Compound & Space group & Method & Volume [Å³/atom] & lab value \\
\hline
wurtzite mercuric sulfide & P6$_{3}$mc, no. 186 & r²SCAN+rVV10 & 25.6 & HgS (F-43m): volume = 25.05 Å³/atom (diffraction) \\
A-site-ordered perovskite calcium copper ruthenate & - & GGA-PBEsol & 10.0 & volume = 10.25 Å³/atom (diffraction) \\